{"formula": "AlCuS₄Zn₂", "sg": "I4̄2m", "xc": "PBEsol", "density [g/cm³]": 3.879, "mean distance to the nearest neighbour [Å]": 2.285, "lattice constant a [Å]": 5.313, "lattice constant c [Å]": 10.60, "mean distance from the Al site to its 4 nearest neighbours [Å]": 2.270}
{"formula": "Mo₇N₈Nb", "sg": "P3m1", "case": "uniaxial strain ∥ [0001]: -2%", "xc": "PBE", "mean transverse strain [%]": 0.677}
{"formula": "chalcopyrite cadmium germanium arsenide", "case": "biaxially strained by +1.5% in the (001) plane", "xc": "rev-vdW-DF2", "calculated band gap [eV]": 0.0, "observed": "unstrained CdGeAs2 (I-42d): band gap = 0.57 eV"}
{"formula": "CaV₂O₆ (calcium metavanadate)", "sg": "C2/m", "xc": "PBE", "remark": "doubtful", "electron effective mass [electron masses]": 5.23}
{"formula": "RuSi₂", "sg": "Fm3̄m", "xc": "r2SCAN", "volume [Å³ per atom]": 15}
{"formula": "Ba₆In₅N", "sg": "R3̄c", "case": "biaxially strained by -3.6% in the (112̄0) plane", "xc": "PBE", "energy relative to the unstrained cell [meV/atom]": 13.85, "mean in-plane stress, positive in tension [GPa]": -1.675}
{"formula": "AuBiH₄", "sg": "Cmmm", "case": "external pressure of 3 GPa", "xc": "optB88-vdW", "volume [Å³ per atom]": 13}
{"formula": "Li₂PdSb", "sg": "F4̄3m", "xc": "PBE", "remark": "without LO-TO splitting", "highest zone-center phonon [cm⁻¹]": 353}